First-principles data

We ran PBEsol on ordered Ca₂Al₁.₅Ga₀.₅O₅ (space group C2/m, No. 12) and found that its volume is 11.6 Å³/atom. We ran PET-OMat-S (machine-learned potential) on AgSn2 (space group I4/mcm) and found that its volume is 24.0 Å³/atom. When calcium zirconium oxide (space group R3c, No. 161) is calculated with MS-B86bl, the volume is 13.6 Å³/atom. When CaZrO3 (Pm-3m) is measured, the volume is 12.99 Å³/atom (diffraction). When Hf₂CN₄ (space group P3̄m1, No. 164) (+1% [0001] uniaxial strain) is calculated with PET-OMat-S (machine-learned potential), the volume is 12.5 Å³/atom. We ran HSE06+D3(BJ) on ordered BiSeI₀.₅Br₀.₅ (space group Pm, No. 6) and found that its volume is 31.8 Å³/atom. When PdCuAl2 (space group Fm-3m) is calculated with PET-OMAD-S (machine-learned potential), the volume is 13.5 Å³/atom. We ran PBEsol on PtCa₂YBa (space group P4/mmm, No. 123) and found that its volume is 35.6 Å³/atom. We ran HSE06 on CoZnTi₄N₂ (space group Amm2, No. 38) (+2.4% biaxial strain parallel to (010)) and found that its volume is 12.3 Å³/atom. When Ba3OS2 (space group P-3m1) (+0.8% uniaxial strain along [1-100]) is calculated with HSE06, the volume is 28.6 Å³/atom. When Pd₃Se₂ (space group R32, No. 155) (P = 7.5 GPa) is calculated with HSE06, the volume is 17.6 Å³/atom. We ran r²SCAN+D3(BJ) on Cu₂AgSbTe₄ (space group I4̄2m, No. 121) (-0.75% biaxial strain parallel to (110)) and found that its volume is 28.7 Å³/atom. We ran PBEsol on GaIn₂La₃ (space group P3̄m1, No. 164) (+0.75% [112̄0] uniaxial strain) and found that its volume is 28.3 Å³/atom. We ran HSE06 on cinnabar-phase cadmium(II) telluride (+0.5% [11̄00] uniaxial strain) and found that its volume is 31.5 Å³/atom. In the lab, unstrained CdTe (F-43m) shows a volume of 34.01 Å³/atom (diffraction). We ran PET-MAD-S 1.6 (machine-learned potential) on Sn₃Cd₃Se₅Te (space group P3m1, No. 156) and found that its volume is 33.8 Å³/atom. We ran MS0 on ordered Ta₀.₅Nb₀.₅Zn (space group P4/mmm, No. 123) and found that its volume is 15.5 Å³/atom. We ran GAM on CuScTe₂ (space group P4̄2₁m, No. 113) and found that its volume is 27.1 Å³/atom. When Ba2SH2 (space group P-3m1) (at 1.5 GPa) is calculated with LDA, the volume is 23.4 Å³/atom. When Ta₂MgC (space group R3̄m, No. 166) is calculated with HSEsol, the volume is 15.4 Å³/atom. When HfTaCN (space group Pmma) is calculated with r2SCAN, the volume is 11.4 Å³/atom. When InB₃P₂Sb₂ (space group Cmm2, No. 35) is calculated with PET-OMAD-S (machine-learned potential), the volume is 18.3 Å³/atom. When ordered Mg₀.₅Hg₀.₅Se (space group I4̄2d, No. 122) (-1% [001] uniaxial strain) is calculated with TM, the volume is 27.4 Å³/atom. When Ti₃C (space group Cmcm, No. 63) is calculated with r2SCAN, the volume is 13.3 Å³/atom. We ran PET-OMAD-S (machine-learned potential) on carborundum (space group P4₂/mnm, No. 136) and found that its volume is 10.8 Å³/atom. When SiC (R3m) is measured, the volume is 10.36 Å³/atom (diffraction). When gallium(III) nitride is calculated with r2SCAN, the volume is 11.4 Å³/atom. When GaN (P63mc) is measured, the volume is 11.52 Å³/atom (diffraction).